Crystal; Symmetry; System; Theory; Remark; Result; experiment
Co2Ni2Cu3; Imm2; at 8 GPa; vdW-DF2; -; magnetic moment per atom 0.54 μB/atom; -
Pt2PdCo3; P3m1; -; r2SCAN+rVV10; -; magnetic moment per atom 1.14 μB/atom; -
BaLaFeSnO₆; Pc, No. 7; cell parameters taken from SrLaFeSnO₆; r2SCAN+rVV10; -; largest on-site spin moment 4.028 μ_B; -
open-framework silicon (Si24); -; -; LAK; -; theoretical minimum direct band gap 1.105 eV; smallest direct gap = 1.51 eV (single crystal, optical absorption)
PbCu3O4; Pc; -; PBEsol; -; "mass per unit volume 7.800 g/cm^3; nearest-neighbor distance averaged over all atoms 1.957 Å; unit-cell edge length a 5.423 Å; unit cell dimension b 6.369 Å; c lattice constant 6.018 Å; angle between the a and c axes of the conventional cell 108.9 deg"; -
Rb2PdO2; Immm; -; HSE06; -; theoretical minimum direct band gap 3.270 eV; -
carbon disulfide (CS₂); Pnma, No. 62; -; LDA; -; lowest zone-center optical phonon frequency (negative if imaginary) 20.49 cm⁻¹; -
anti-K2NiF4-type K₄OBr₂; -; -; r2SCAN; doubtful; hole eff. mass (directional harmonic avg.) 1.597 m_e; -
K₂Ge₂F₄ICl; Pm, No. 6; -; HSE06; -; theoretical minimum direct band gap 4.248 eV; -
CaPt₂GaSn; P4/nmm, No. 129; -; PBEsol; -; enthalpy of formation -0.78 eV atom⁻¹; -
Cd₃Zn₃S₂Se₄; Pm, No. 6; -0.8% equibiaxial strain in (001); r2SCAN; -; "distance from Cd to its farthest first-shell neighbor 2.638 Å; strain perpendicular to the (001) plane 0.595 %"; -
AgPtAu6; I4/mmm; -; EAM (force field); -; bulk modulus K 167 GPa; -
ordered Ta₁.₅Nb₀.₅Mo; I4/mmm, No. 139; +0.5% equibiaxial strain in (001); SG4; -; "near-Fermi-level density of states (DOS, window half-width ≈ 0.4 eV) 0.983 states/eV per atom; ΔE vs. the undeformed cell 0.733 meV per atom; average in-plane stress (tensile positive) 1.612 GPa"; -
LuAlB2O6; R-3; +1.6% biaxial strain in the (0001) plane; PBEsol; -; volume per atom 9.6 Å^3/atom; -
Hg₂Be₃Se₃Te₂; Cm, No. 8; +1% [010] uniaxial strain; HSE06; -; "distance from Be to its farthest first-shell neighbor 2.489 Å; mean transverse strain ε_trans -0.253 %"; -
Ca₃Hg₂As₄; C2/m, No. 12; -; SOGGA; -; near-Fermi-level density of states (DOS, window half-width ≈ 0.2 eV) 0.137 states/eV per atom; -